MoWO6 (space group P4mm) | PET-OMAD-S (machine-learned potential) | volume: 14 Å³/atom
ThCr2Si2-type SrCo2P2 | SevenNet-0 (machine-learned potential) | volume: 17 Å³/atom; vs experiment: volume 16.71 Å³/atom (diffraction)
PtNiGe2 (space group P4mm) | PET-OMat-S (machine-learned potential) | volume: 15 Å³/atom
trigonal Ti3CN2 (space group P-3m1, #164), Hf_Ti defect (next to 3 C and 3 N), 1 out of 12 | PET-OMAD-S (machine-learned potential) | substitution energy: 0.3 eV
monoclinic Sn2GeSe6 (space group C2/m, #12) | r2SCAN+D3(BJ) | volume: 25 Å³/atom
monoclinic ordered GeS0.5Se0.25Te0.25 (space group Pm, #6), Bi_Te defect, 1 out of 4 | MS2 (remark: doubtful: it includes the strain energy of another functional's geometry) | substitution energy: 1.0 eV
rhombohedral ordered Ga0.5Al0.5 (space group R-3m, #166), Sn_Ga defect, x_Sn = 25% | PBE+SOC (remark: doubtful: the k-mesh, or the interpolation on it, may be too coarse) | density of states within about 0.4 eV of the Fermi level: 0.406 states/eV per atom
tetragonal Li2MgZrO4 (100) (space group I-4m2, #119), film thickness 10.5 Å | HSE06 hybrid DFT | calculated smallest direct gap: 4.767 eV
rhombohedral ordered Cd0.5Hg0.5S (space group R3m, #160), neutral F_i defect, 28-atom cell, chemical potentials of the pure elements | r2SCAN meta-GGA (remark: doubtful) | formation energy: -1.7 eV
HP3-silicon disulfide, neutral V_S defect, silicon-rich, 30 atoms/cell | DFT (PBE) | formation energy: 1.2 eV
Li4H8O4BrCl3 (space group Pm) | HSE06@PBE | calculated band gap: 6.5 eV
orthorhombic Cu3NbSe2S2 (space group Cmm2, #35), neutral V_Nb defect, periodic cell with 32 atoms | DFT (PBEsol) | net spin moment of the cell: 1 μB | largest spin moment on one atom: 0.090 μB